* Cu2Si (P-62m): r²SCAN volume 12.0 Å³ per atom
* NbMoC (Fdd2): r²SCAN formation energy -0.37 eV per atom
* PbInBa (Pnma): r²SCAN density 7.25 g/cm³, energy above competing phases 39 meV/atom, cohesive energy 3.05 eV/atom, states at Fermi level 0.26 per eV per atom
* CsCl-type IrY: the RPA on formation and cohesion (on r2SCAN's orbitals) cohesive energy by the RPA 6.60 eV per atom, formation energy by the RPA -0.837 eV per atom; vs experiment: formation enthalpy = -132 kJ/mol (powder, direct synthesis calorimetry at 1473 K)
* Al2RhNi (Fm-3m): r²SCAN density 7.10 g/cm³, energy above competing phases 59 meV/atom, cohesive energy 5.18 eV/atom, states at Fermi level 0.60 per eV per atom
* ScHo3O6(21-34) (R-3): r2SCAN+rVV10 surface energy 1.61 J/m²
* ScVO3 (Ibca): r2SCAN+U volume 11.1 Å³ per atom
* BiRaO2Br (Cmcm): r2SCAN+rVV10 formation energy -2.13 eV per atom
* Zn2AgBO4 (I-42m): AFQMC on cohesion (against r2SCAN) correction by AFQMC to the cohesive energy -0.04 eV per atom
* GaAl2As3 (Cc), (101) surface: r²SCAN surface energy 0.82 J/m²
* Ga4Cr (Im-3m): r²SCAN density 6.26 g/cm³, energy above competing phases -54 meV/atom, cohesive energy 3.07 eV/atom, states at Fermi level 0.08 per eV per atom
* Bi3In2Se7I (Pnma): AMSET (on r2SCAN's bands) mobility of electrons in the cell 20.1 cm²/(V s), mobility of holes in the cell 2.6 cm²/(V s)
* Ru4Ta3Mg (Pmmm): r²SCAN density 13.07 g/cm³, energy above competing phases 36 meV/atom, cohesive energy 6.79 eV/atom, states at Fermi level 0.37 per eV per atom
* InAgTeSe (I2_12_12_1): r2SCAN+rVV10 formation energy -0.40 eV per atom
* Mn2MoB4 (Immm): r²SCAN largest atomic moment 2.21 μB, magnetisation 0.83 T, size of the spin polarisation at Fermi level 23 %, lead of parallel spins over the best other order 13.3 meV per magnetic atom
* Ti5Mg2C3 (R-3m), double counting: fixed, bands: pbesol, kelvin: 600: PBEsol+DMFT at 600 K with a fixed double counting magnetic ions' share of the states at the poorer edge of the gap by DMFT, taken as 0 if there is no gap or a wide band sets it 0.00 %